IrSrH7 (space group Cmcm, orthorhombic) by DFT-HSE06 => computed min. direct gap 3.76 eV
Bi2Cd2LiCs (space group P-3m1, trigonal) by DFT-r2SCAN => atomic volume 33.1 Å^3/atom
ZnLi2B2 (space group R-3m, rhombohedral) by PBEsol with the coupling to phonons => electronic heat capacity coefficient γel 6.59 mJ/(mol K²)
TlNp2S6 (space group Immm) by DFT-r2SCAN => net spin moment 0.00 Bohr magnetons per atom
Mg2AuGa3 (space group R-3m) by r²SCAN, from the optical spectrum => free-carrier plasma energy 8.34 eV
In3OBr (space group R3m, rhombohedral) by DFT-r2SCAN => calculated density 5.13 g/cc, energy relative to competing phases 301 meV atom⁻¹, cohesive energy 2.90 eV atom⁻¹
ReAlSi (space group P4/nmm) by DFT-r2SCAN => net spin moment 0.00 Bohr magnetons per atom
TiLi2H6 (space group P-62m, hexagonal) by DFT-r2SCAN => formation energy per atom -0.40 eV atom⁻¹
filled skutterudite Os4CeP12 by DFT-PBEsol => calculated density 8.11 g/cc
In2BaTe4 (space group I422, tetragonal) by r²SCAN+rVV10 => calculated density 5.57 g/cc, energy relative to competing phases 12 meV atom⁻¹, cohesive energy 3.45 eV atom⁻¹
Zr2LiTe3 (space group R3m, rhombohedral) by DFT-r2SCAN => atomic volume 24.7 Å^3/atom
Sb2AsS2 (space group C2/m) by DFT-HSE06 => computed band gap Eg 0.68 eV
Nb3Na2RbO9 (space group P3c1, trigonal) by DFT-r2SCAN => calculated density 4.81 g/cc, energy relative to competing phases 32 meV atom⁻¹, cohesive energy 5.89 eV atom⁻¹
SnCa3NaSb (space group Pmn2_1, orthorhombic), gap: G0W0, wavelength: 700, thickness: 500 by r²SCAN with independent particles and G0W0's gap => spread in the absorption edge across light polarizations 0.47 eV, absorption coefficient at 700 nm 4.54 per μm, theoretical maximum solar cell efficiency for a film 500 nm thick 30.9 %, high-frequency dielectric constant ε∞ in the independent-particle approximation 10.21
barium disilicide (BaSi2) (space group P6/mmm, hexagonal), compare: structure by DFT (LDA) => volume V calculated within the local density approximation (LDA) 23.66 Å^3/atom, E_form calculated within the LDA -0.437 eV atom⁻¹; vs measured: volume 26.87 Å³/atom (diffraction); BaSi2 (Pnma): formation enthalpy -36.6 kcal/mol, or -0.529 eV/atom (298 K)
spinel cadmium aluminate (space group Fd-3m, cubic) by a calculation of effective masses (r²SCAN on HSE06's structure, without spin-orbit coupling) => r²SCAN mean hole effective mass mh* 1.53 m0, electron density-of-states effective mass 0.34 m0, electron effective mass in the lightest direction 0.35 m0, heaviest principal electron mass 0.35 m0, interband spacing to the next-higher band at the electron band edge 4.28 eV, m*_DOS,h 7.73 m0
layered perovskite TiLaNaO4 by DFT-HSE06 => computed min. direct gap 4.37 eV
HfLi2Cs2Te4 (space group C2/m, monoclinic) by DFT-HSE06 => computed min. direct gap 1.15 eV
Ca2Ir (space group I4/mcm) by r²SCAN+rVV10, from the optical spectrum => free-carrier plasma energy 4.21 eV
LuTlTe2 (space group R-3m, rhombohedral) by DFT-r2SCAN => electronic contribution to the dielectric constant 8.99
Rb2CsI6Br (space group Cm, monoclinic) by r²SCAN+rVV10 => calculated density 4.34 g/cc, cohesive energy 2.34 eV atom⁻¹
LuNbN2 (space group P63/mmc) by r²SCAN+rVV10, under hydrostatic pressure => bulk modulus under hydrostatic pressure 266 GPa
Cu3K3P2 (space group R-3m, rhombohedral) by HSE06 with spin-orbit coupling => HSE06+SOC band gap 2.08 eV, HSE06 spin splitting at the valence band maximum 0.000 meV, VBM Rashba splitting coefficient calculated with HSE06 0.00 eV Å, HSE06 spin splitting at the conduction band minimum 0.000 meV, HSE06 Rashba coefficient αR at the CBM 0.00 eV Å, valence-band-edge valley splitting calculated with HSE06 0.000 meV
magnesium metastannate (MgSnO3) (space group R3m, rhombohedral) by DFT-r2SCAN => calculated density 5.44 g/cc, energy relative to competing phases 219 meV atom⁻¹, cohesive energy 4.80 eV atom⁻¹